Calculated properties

When orthorhombic TiPd5 in Cmmm is calculated with WC, the density of electronic states g(E) within roughly 0.2 eV on either side of the Fermi level is 0.586 states/eV per atom.
When cubic MgY2In in Fm-3m is calculated with DFT (PBEsol), the bulk elastic modulus is 57 GPa.
When monoclinic MgPb2SnTeS3 in Pm is calculated with r2SCAN+rVV10 (remark: doubtful: the gap is so narrow that the bands may be inverted), the effective mass of electrons is 0.20 m_0.
We ran optB88-vdW on tetragonal WGe2 (tungsten digermanide) in I4/mmm (uniaxially strained by +1.5% along [100]) and found that its density of electronic states g(E) within roughly 0.2 eV on either side of the Fermi level is 0.312 states/eV per atom, its average band velocity magnitude at EF is 4.398 10⁵ m/s, its total energy per atom referenced to zero strain is 2.722 meV atom⁻¹ and its uniaxial stress σ (positive in tension) is 3.711 GPa.
We ran DFT (PBEsol) on rhombohedral Pb4SnSSe4 in R3m and found that its lowest zone-centre optic mode frequency (negative when imaginary) is 31.72 1/cm.
We ran r2SCAN meta-GGA on Pb2SnS3 in Immm and found that its a-axis length is 4.186 Å, its cell length b is 5.925 Å, its lattice parameter c is 12.57 Å, its D_calc is 6.705 g/cm³ and its avg. NN distance rNN is 2.939 Å.
We ran vdW-DF3-opt2 on monoclinic ordered Sc0.5In0.5WN3 in Pm ((100)-plane biaxial strain: -2%) and found that its total energy per atom referenced to zero strain is 7.536 meV atom⁻¹ and its avg. in-plane stress (+ = tension) is -4.027 GPa.
We ran DFT (PBEsol) on Co4Rh in I4/m and found that its bulk elastic modulus is 234 GPa.
When trigonal V2SnPtS8 in P3m1 is calculated with r2SCAN+rVV10, the lowest zone-centre optic mode frequency (negative when imaginary) is -132.9 1/cm.
We ran r2SCAN meta-GGA on orthorhombic BiNbO4 (bismuth orthoniobate) in Cmc21 ((001)-plane biaxial strain: +1%) and found that its maximum first-shell bond length around bismuth is 2.837 Å and its εzz (z normal to the (001) plane) is -0.732 %.
We ran HSE06+D3 on hexagonal H (hydrogen) in P63/mmc (P = 1 GPa) and found that its D_calc is 0.197 g/cm³, its avg. NN distance rNN is 0.743 Å, its shortest H–neighbor distance in the first coordination shell is 0.743 Å and its maximum first-shell bond length around hydrogen is 0.743 Å. As measured, H2 (hexagonal, P63/mmc) at ambient pressure has a density of 0.089 g/cm³.
We ran DFT-LDA on Cu2AuAg6Sn3 in C2/m and found that its density of electronic states g(E) within roughly 0.4 eV on either side of the Fermi level is 0.308 states/eV per atom.
We ran PET-OMAD-S+D3(BJ) (machine-learned potential) on Hg6Se4TeS in Cm and found that its volume per atom is 28.1 Å3/atom.
When RbNbTe2 in P-6m2 is calculated with DFT (PBEsol) (remark: without LO-TO splitting), the highest phonon wavenumber at q = 0 (without LO–TO splitting) is 260 1/cm.
We ran r2SCAN meta-GGA on defect chalcopyrite CdIn2Te4 in I-4 and found that its lowest zone-centre optic mode frequency (negative when imaginary) is 46.74 1/cm, its Tr(κL)/3 at 300 K is 2.778 W m-1 K-1, its phonon thermal conductivity κph in the plane normal to c at 300 K is 2.564 W m-1 K-1, its lattice contribution to the c-axis thermal conductivity at 300 K is 3.204 W m-1 K-1 and its mean κ_lat of the monoisotopic crystal at T = 300 K is 2.809 W m-1 K-1. In the lab, it shows a thermal conductivity of 1.2 W/(m K) (300 K).
We ran HSE06 hybrid DFT on rhombohedral ordered Sn1.5Ge1.5C in R3m and found that its volume per atom is 19.0 Å3/atom.